Computed values

MnCoSi in P-62m
functional: r²SCAN
largest atomic moment: 3.32 μB
magnetisation: 1.39 T
size of the spin polarisation at Fermi level: 69 %
lead of parallel spins over the best other order: 118 meV per magnetic atom
observed: MnCoSi (Pnma): ordered moment = 2.6 μB (for Mn, at 4.2 K, by neutron diffraction)

monoclinic Ni$_{2}$ZrRuCl$_{12}$ in P2/c
functional: r²SCAN+U+rVV10
remark: the magnetic order is undecided
largest atomic moment: 1.66 μB
magnetisation: 0.06 T
lead of parallel spins over the best other order: -10 meV per magnetic atom

hexagonal Ni$_{2}$SiO$_{4}$ in P6$_{3}$mc
functional: r²SCAN+U
largest atomic moment: 1.72 μB
magnetisation: 0.00 T
lead of parallel spins over the best other order: -3 meV per magnetic atom
observed: Ni2SiO4 (Pnma): ordered moment = 2.08 μB (for Ni, 2 K, neutron powder diffraction)

triclinic Ca$_{3}$MoO$_{5}$ in P1
functional: r²SCAN
remark: the magnetic order is undecided
largest atomic moment: 1.09 μB
magnetisation: 0.20 T
lead of parallel spins over the best other order: 0.0 meV per magnetic atom

orthorhombic MnIrB in Pmc2$_{1}$
functional: r²SCAN
largest atomic moment: 3.57 μB
magnetisation: 0.16 T
size of the spin polarisation at Fermi level: 11 %
lead of parallel spins over the best other order: -120 meV per magnetic atom

hexagonal Sc$_{2}$CrCo$_{3}$ in P6$_{3}$/mmc
functional: rev-vdW-DF2
largest atomic moment: 0.60 μB
magnetisation: 0.00 T
size of the spin polarisation at Fermi level: 0.00 %
lead of parallel spins over the best other order: -4 meV per magnetic atom

trigonal Al$_{2}$V$_{3}$S$_{6}$ in P-31c
functional: r²SCAN
largest atomic moment: 2.30 μB
magnetisation: 0.00 T
lead of parallel spins over the best other order: -170 meV per magnetic atom

hexagonal InVO$_{3}$ in P6$_{3}$mc
functional: r²SCAN+U
remark: the magnetic order is undecided
largest atomic moment: 1.48 μB
magnetisation: 0.39 T
lead of parallel spins over the best other order: 0.0 meV per magnetic atom

Cu2SnO5 in P2
functional: r²SCAN+rVV10
largest atomic moment: 0.81 μB
magnetisation: 0.00 T
size of the spin polarisation at Fermi level: 0.00 %
lead of parallel spins over the best other order: -55 meV per magnetic atom

rhombohedral Mn$_{5}$O$_{8}$ in R-3
functional: r²SCAN+U
largest atomic moment: 3.36 μB
magnetisation: 1.60 T
lead of parallel spins over the best other order: 22.4 meV per magnetic atom
observed: Mn5O8 (C2/m): ordered moment = 2.4 μB (for Mn, 9 K, neutron powder diffraction)

Cu2P2O7 in C2/c
functional: r²SCAN+rVV10
largest atomic moment: 0.72 μB
magnetisation: 0.00 T
lead of parallel spins over the best other order: -14 meV per magnetic atom

monoclinic Nb$_{2}$OTe$_{2}$ in C2/m
functional: r²SCAN+rVV10
remark: the magnetic order is undecided
largest atomic moment: 0.11 μB
magnetisation: 0.00 T
size of the spin polarisation at Fermi level: 8 %
lead of parallel spins over the best other order: 3 meV per magnetic atom